Simulation summary

compound	space group	theory	result	experiment
TiAsO4	Cm	r2SCAN+U	m*_DOS (electrons) 9.1 mₑ; Nc at 300 K 6.9e+20 cm^-3; ΔE to next CB 0.02 eV; valence-band hole effective mass 2.9 mₑ; valence band DOS mass 4.9 mₑ; 300 K effective density of valence-band states NV 2.8e+20 cm^-3	-
Bi2TeO5	P21/c	hybrid DFT (HSE06)	calculated minimum direct energy gap 3.15 eV; calculated band gap with SOC 2.88 eV; calculated direct band gap with SOC 2.89 eV	Bi2TeO5 (Aem2): band gap = 3.21 eV